In2GaYN4 (Pm), P = 3 GPa
functional: r2SCAN
length of lattice vector a: 5.468 Å
lattice parameter b: 3.494 Å
lattice constant c: 6.172 Å
crystallographic density Dx: 6.256 g/cm³
average nearest-neighbor distance: 2.059 Å
minimum distance from Y to its nearest neighbors: 2.201 Å

Sn3Ge3Si6N16 (P1), -2.25% (010) biaxial strain
functional: r2SCAN
length of lattice vector a: 5.841 Å
lattice parameter b: 8.201 Å
lattice constant c: 7.962 Å
crystallographic density Dx: 4.798 g/cm³
average nearest-neighbor distance: 1.751 Å
longest Ge–neighbour distance in the first coordination sphere: 1.912 Å

VMoSe4 (P-6m2), P = 6 GPa
functional: rev-vdW-DF2
length of lattice vector a: 3.247 Å
lattice constant c: 12.03 Å
crystallographic density Dx: 6.997 g/cm³
average nearest-neighbor distance: 2.486 Å
average distance from the V site to its 6 nearest neighbors: 2.456 Å

WMoO6 (Fm-3m)
functional: r2SCAN
length of lattice vector a: 7.601 Å
crystallographic density Dx: 5.683 g/cm³
average nearest-neighbor distance: 1.897 Å

ZnCd2Hg3S3Te3 (Cm), -1% (001) biaxial strain
functional: r2SCAN
length of lattice vector a: 7.494 Å
lattice parameter b: 13.00 Å
lattice constant c: 7.557 Å
crystallographic density Dx: 6.552 g/cm³
average nearest-neighbor distance: 2.533 Å
minimum distance from Te to its nearest neighbors: 2.605 Å

ScAlN2 (R-3m)
functional: r2SCAN
length of lattice vector a: 3.037 Å
lattice constant c: 14.75 Å
crystallographic density Dx: 4.228 g/cm³
average nearest-neighbor distance: 2.114 Å
minimum distance from N to its nearest neighbors: 2.086 Å
longest N–neighbour distance in the first coordination sphere: 2.199 Å

Fe3NiB2 (Fmm2), -1% (001) biaxial strain
functional: LDA
length of lattice vector a: 4.051 Å
lattice parameter b: 6.860 Å
lattice constant c: 7.110 Å
crystallographic density Dx: 8.331 g/cm³
average nearest-neighbor distance: 2.080 Å
minimum distance from Fe to its nearest neighbors: 2.084 Å

B3PAs2 (Imm2), +0.8% biaxial strain in the (100) plane
functional: r2SCAN
length of lattice vector a: 3.317 Å
lattice parameter b: 10.05 Å
lattice constant c: 4.740 Å
crystallographic density Dx: 4.483 g/cm³
average nearest-neighbor distance: 2.006 Å
minimum distance from As to its nearest neighbors: 2.063 Å

arsenic selenide (As2Se3) (C2/m)
functional: PBE+D3(BJ)
length of lattice vector a: 13.25 Å
lattice parameter b: 3.747 Å
lattice constant c: 9.280 Å
crystallographic density Dx: 5.607 g/cm³
average nearest-neighbor distance: 2.533 Å
lattice angle β of the conventional cell: 95.99 °
measured: a = 13.37, b = 3.73, c = 9.31 Å (powder, diffraction, on the paper's own axes); As2Se3 (amorphous): density 4.62 g/cm³ (290 K)

tetragonal molybdenum dioxide, ε_[110] = -3%, uniaxial
functional: PBE
length of lattice vector a: 4.594 Å
lattice constant c: 3.237 Å
crystallographic density Dx: 6.222 g/cm³
average nearest-neighbor distance: 1.990 Å
minimum distance from Mo to its nearest neighbors: 1.965 Å
longest Mo–neighbour distance in the first coordination sphere: 2.063 Å
measured: unstrained MoO2 (P21/c): density 6.47 g/cm³ (given as specific gravity); unstrained MoO2 (P42/mnm): a = 4.847, c = 2.814 Å (diffraction)

TaCo3 (R-3m)
functional: PBE
length of lattice vector a: 5.154 Å
lattice constant c: 18.74 Å
crystallographic density Dx: 12.40 g/cm³
average nearest-neighbor distance: 2.490 Å
minimum distance from Co to its nearest neighbors: 2.433 Å
longest Co–neighbour distance in the first coordination sphere: 2.721 Å
measured: a = 5.186, c = 18.87 Å (diffraction); TaCo3 (α, Cu3Au type, Pm-3m): density 12.25 g/cm³ (X-ray density, metastable phase, X-ray diffraction)

BaNCTeCl (P21/m), +2.4% biaxial strain in the (100) plane
functional: PBE
length of lattice vector a: 5.963 Å
lattice parameter b: 4.768 Å
lattice constant c: 10.50 Å
crystallographic density Dx: 3.688 g/cm³
average nearest-neighbor distance: 2.098 Å
minimum distance from C to its nearest neighbors: 1.184 Å